Calculated properties

With PBE, we obtain for VNiSi (110) (F4̄3m) (5.8-Å-thick slab) a largest spin moment on one atom of 0.729 μB. With PBEsol, we obtain for a neutral missing O atom (v(O)) (site 3 of 3) in Li₃CrO₄ (Pmn2₁) (32 atoms/cell) (remark: doubtful) a largest spin moment on one atom of 2.181 μB. With PBE, we obtain for a neutral missing Al atom (v(Al)) (site 3 of 6) in InAl₆P₇ (Cm) (42 atoms/cell) a largest spin moment on one atom of 0.552 μB. With PBE, we obtain for NaCrSe₂ (R3̄m) a largest spin moment on one atom of 3.388 μB. In experiments on it, the ordered moment is 2.3 μB (for Cr, neutron diffraction). Calculations on Ni₄TiGeO₈ (F4̄3m) with r2SCAN+rVV10 (remark: not the ground state) yield a largest spin moment on one atom of 1.627 μB. Calculations on InTiF₄ (110) (P4̄3m) (7.3-Å-thick slab) with PBEsol yield a largest spin moment on one atom of 0.855 μB. With PBE, we obtain for Ba₂MnO₃ (001) (C2/c) (12.7-Å-thick slab) (remark: not the ground state) a largest spin moment on one atom of 3.679 μB. Calculations on Ir at the Ru position (Ir(Ru)) in Ba₂LaRuO₆ (R3̄) (25% Ir-doped) with PBEsol yield a largest spin moment on one atom of 1.465 μB. Calculations on CrF₂ (001) (P2₁/c) (4.7-Å-thick slab) with PBEsol yield a largest spin moment on one atom of 2.994 μB. Calculations on VInB2O6 (R-3) with PBE yield a largest spin moment on one atom of 1.843 μB. Calculations on a neutral missing Na atom (v(Na)) (4-fold site) in Na₂CrO₄ (Cmcm) (28 atoms/cell) with r2SCAN yield a largest spin moment on one atom of 0.087 μB. Calculations on MnPS₃ (C2/m) with LDA yield a largest spin moment on one atom of 3.994 μB. In experiments on it, the ordered moment is 4.43 μB (for Mn, by neutron diffraction). With r2SCAN+rVV10, we obtain for BaMn2Sb2 (I4/mmm) a largest spin moment on one atom of 4.153 μB. As measured, it has an ordered moment of 3.83 μB (tetragonal ThCr2Si2-type, single crystal, for Mn, 6 K, single-crystal neutron diffraction). Calculations on the (11-20) surface of NaGdSSe (R3m) (4.1 Å film) with PBEsol yield a largest spin moment on one atom of 6.796 μB. Calculations on Cu₂FeGeS₄ (I4̄2m) with HSE03 (remark: not the ground state) yield a largest spin moment on one atom of 3.363 μB. In experiments on it, the ordered moment is 3.5 μB (for Fe, give or take 0.3, at 4.2 K, by neutron diffraction, on a powder). Calculations on EuCo9Si2 (I41/amd) with r2SCAN yield a largest spin moment on one atom of 6.429 μB. With PBE, we obtain for P substituting for Se (6-fold site) in BaTiSe2H2 (Pmm2) (1 in 8) a largest spin moment on one atom of 0.266 μB. Calculations on K2MnS2 (Ibam) with revPBE (remark: not the ground state) yield a largest spin moment on one atom of 4.130 μB. When K2MnS2 (Ibam) is measured, the ordered moment is 2.279 μB (orthorhombic K2MnS2 type, single crystal, for Mn, 4 K, single-crystal neutron diffraction). Calculations on VO₂ (010) (Pnma) (3.8-Å-thick slab) with PBE+U yield a largest spin moment on one atom of 1.150 μB. With r2SCAN, we obtain for a neutral missing Ta atom (v(Ta)) (site 1 of 2) in YScTa₂O₈ (P2) (24 atoms/cell) (remark: doubtful) a largest spin moment on one atom of 0.785 μB. Calculations on MgCuCr₄Se₈ (F4̄3m) with PBE yield a largest spin moment on one atom of 2.920 μB and an energy of mixing from CuCr2Se4 and MgCr2Se4 in the I41/amd structure of 14.76 meV/atom. With r2SCAN+rVV10, we obtain for an isolated sheet of ordered Ge₀.₅Si₀.₅CrTe₃ (R3) (layer count 4) a largest spin moment on one atom of 3.138 μB. Calculations on an isolated sheet of CdMnBr₂Cl₂ with HSE06 yield a largest spin moment on one atom of 4.487 μB. Calculations on rokühnite (H₄FeO₂Cl₂) with LDA yield a largest spin moment on one atom of 3.428 μB. Calculations on MnZnS₂ (Cm) with AM05 yield a largest spin moment on one atom of 4.319 μB. With PBEsol, we obtain for NiAg (P4/mmm) a largest spin moment on one atom of 0.292 μB, a Drude plasma energy (mean over directions) of 5.686 eV, a Drude plasma energy (in the basal plane) of 5.830 eV, a Drude plasma energy (along c) of 5.387 eV, a resistivity times mean free path, ρλ (mean over directions) of 7.345 10⁻¹⁶ Ω m² and a resistivity times mean free path, ρλ (in the basal plane) of 6.804 10⁻¹⁶ Ω m². Calculations on the (100) surface of CaMnO3 (Pnma) (7.9 Å film) with LDA (remark: not the ground state) yield a largest spin moment on one atom of 2.598 μB. Calculations on a slab model of the (110) surface of NaLaO₂ (around 8 angstroms thick, outermost lanthanum swapped out for samarium) with PBE yield a largest spin moment on one atom of 4.889 μB. Calculations on a neutral missing Mo atom (v(Mo)) (next to 6 Se) in a sheet of ordered MoSe₁.₇₅S₀.₂₅ (36 atoms/cell) with r2SCAN yield a largest spin moment on one atom of 0.266 μB. Calculations on P at the O position (P(O)) (site 1 of 3) in MoSn₃O₈ (Cmmm) (6.25% P-doped) with PBEsol (remark: doubtful) yield a largest spin moment on one atom of 0.200 μB. Calculations on EuZn₃ (110) (Fm3̄m) (7.0-Å-thick slab) with PW91 yield a largest spin moment on one atom of 6.782 μB. Calculations on Li₂FeTe₂ (P4̄m2) with PBE (remark: not the ground state) yield a largest spin moment on one atom of 3.177 μB.